ordered KBr0.5I0.5 (P4/mmm, No. 123) (+2.25% shear strain between [100] and [001]) was studied in GW (G0W0 from PBE), where its calculated lowest direct band-gap energy E_dir equals 5.298 eV. the Ni-Ag-In compound NiAgIn2 (P2/m, No. 10) was studied in MACE-MPA-0 (machine-learned potential), where its cell volume per atom equals 20.4 A^3/atom. Au2InSb (P21/m) was studied in PBE, where its cell volume per atom equals 23.1 A^3/atom. In the lab, Cs2HfCl6 (Fm-3m) shows a density of 3.9 g/cm³ (single crystal) and a = 10.421 Å (300 K, powder X-ray diffraction). Within PBE, Cs2HfCl6 (Fm-3m) is found to have a ρ_calc of 3.517 g/cc, a mean nearest-neighbor separation of 2.766 Å, a cell length a of 10.74 Å and a ⟨d⟩ from the Hf site to its 6 NNs of 2.469 Å. TaLi2AsO6 (R-3, No. 148) was studied in PBE, where its effective mass of electrons equals 0.68 m_e. Within LDA, an ultrathin sheet of HfSSe (+0.8% uniaxial strain along a shortest lattice vector) is found to have an ionization potential of 5.93 eV. IrPt2NiAl4 (Pmm2) was studied in PBEsol, where its cell volume per atom equals 13.5 A^3/atom. the tungsten cobalt platinum phosphide W2CoPtP2 (Pmn21, No. 31) was studied in PBE, where its d_max from Co to its first coordination shell equals 2.192 Å. inverse spinel SnMg2O4 (Imma, No. 74) (+1.5% shear strain between [010] and [001]) was studied in PBE (remark: doubtful), where its mh* (harmonic average over directions) equals 2.121 m_e. CaCuGaP2 (I-4m2) was studied in PET-OMat-S (machine-learned potential), where its G_VRH equals 16.66 GPa, its Hill-averaged Young's modulus equals 45.92 GPa, its elastic tensor component C11 equals 150.6 GPa, its elastic tensor component C12 equals 25.32 GPa, its elastic tensor component C13 equals 27.52 GPa and its elastic tensor component C33 equals 108.9 GPa. the titanium tungsten carbide TiWC2 (R-3m, No. 166) was studied in MACE-MPA-0 (machine-learned potential) (remark: without LO-TO splitting), where its top zone-centre optical mode equals 658 cm-1. Within PBE, the hafnium manganese phosphide HfMn2P (I41/amd, No. 141) is found to have a cell length a of 3.641 Å and a cell parameter along the c axis of 32.02 Å. Within SCAN, the barium copper phosphide BaCuP (P63/mmc, No. 194) (at 1 GPa) is found to have a D(E) averaged from about 0.2 eV below to about 0.2 eV above EF of 0.115 states/eV per atom. Mn3AlB (Pm-3m) (at 10 GPa) was studied in MACE-MPA-0 (machine-learned potential), where its cell volume per atom equals 11.0 A^3/atom. alpha-quartz SiO2 (-1.2% biaxial strain in the (10-10) plane) was studied in vdW-DF-cx, where its strain energy equals 1.241 meV per atom and its avg. in-plane stress (+ = tension) equals -1.384 GPa. Within SevenNet-l3i5 (machine-learned potential), the Hf-W-Ru compound HfWRu2 (Pmmm, No. 47) is found to have a ΔHf of -0.26 eV/atom. Within PBE+D3(BJ), ordered ZrS0.5Se1.5 (P3m1, No. 156) is found to have a ΔHf of -1.42 eV/atom. Ba2H6CoO6 (P21/c, No. 14) (+1.2% biaxial strain in the (010) plane) was studied in r2SCAN, where its maximum local spin moment equals 2.532 μ_B. the barium strontium titanium oxide BaSrTiO4 (I4mm, No. 107) was studied in PBEsol, where its cell volume per atom equals 14.3 A^3/atom. Within GFN1-xTB (tight binding), ordered Sn0.2Si0.8C (Imm2, No. 44) is found to have a transverse acoustic velocity vT in polycrystalline form of 5.394 km s⁻¹ and a Debye characteristic temperature from elastic data of 786.6 K. Within rev-vdW-DF2, the potassium niobium oxide KNbO3 (Pm-3m, No. 221) (-0.8% uniaxial strain along [111]) is found to have an effective mass of electrons of 0.38 m_e. Pb3Nb2SnO9 (Cm) (on the lattice of Pb3Ti2SnO9) was studied in SCAN, where its D(E) averaged from about 0.4 eV below to about 0.4 eV above EF equals 0.342 states/eV per atom. the cobalt boride Co4B3 (C2/c, No. 15) (-1.5% uniaxial strain along [010]) was studied in PBEsol, where its d_max from B to its first coordination shell equals 2.325 Å and its mean lateral strain ε_lat equals 0.494 %. Within PBEsol, the hafnium zirconium molybdenum oxide HfZrMo2O8 (C222, No. 21) is found to have a net magnetic moment μ of 0.29 μB/atom.